Calculated properties

Al2InPAs2 (space group No. 156), +2% uniaxial deformation along [0001] by PET-MAD-S 1.6 (machine-learned potential) -> average κL at room temperature 22.12 W/(m K), phonon thermal conductivity κph in the plane normal to c at room temperature 26.16 W/(m K), κL,c(300 K) 14.06 W/(m K), isotopically pure lattice thermal conductivity κ_pure at room temperature, averaged over x, y and z 22.14 W/(m K)
ordered In0.2Al0.8N (space group No. 119) by DFT (r2SCAN) -> atomic volume 11.3 Å^3/atom
HfAu4Si (space group Cmmm) by DFT (r2SCAN) -> atomic volume 17.8 Å^3/atom
Ba3Y4O9 (space group R3) by G0W0+BSE -> 589 nm refractive index with excitonic contributions included 2.102
perovskite MgKF3 (space group No. 221) by DFT (r2SCAN) -> atomic volume 12.5 Å^3/atom; vs measured: volume 12.67 Å³/atom (diffraction)
Ca2La2Ag2SeS5 (space group Cm) by DFT (r2SCAN) -> formation energy per atom -1.81 eV atom⁻¹
In2Ag2TeS3 (space group No. 5) by DFT (r2SCAN) -> calculated min. direct gap 0.742 eV
AlCuPt2 (space group No. 123) by RPA@r2SCAN -> formation energy per atom -0.73 eV atom⁻¹
Fr2AsOCl4F (space group No. 107), -0.8% uniaxial deformation along [001] by HSEsol -> calculated Eg 3.42 eV
γ-CuTi, +3% biaxial (110) strain at constant perpendicular cell length by r2SCAN+D3(BJ) -> DOS near EF (about ±0.2 eV) 0.599 states/eV per atom, average band velocity magnitude at EF 3.853 10⁵ m/s, strain energy 25.85 meV atom⁻¹, avg. in-plane stress (+ = tension) 9.252 GPa
Ti4Co3Cu (space group Pmmm), +4.5% shear strain between [100] and [010] by DFT-PBEsol -> net magnetization 0.09 Bohr magnetons per atom
Zn3HgSe2Te2 (space group No. 156) by DFT-PBEsol (remark: without LO-TO splitting) -> ω_max(Γ) 220 cm⁻¹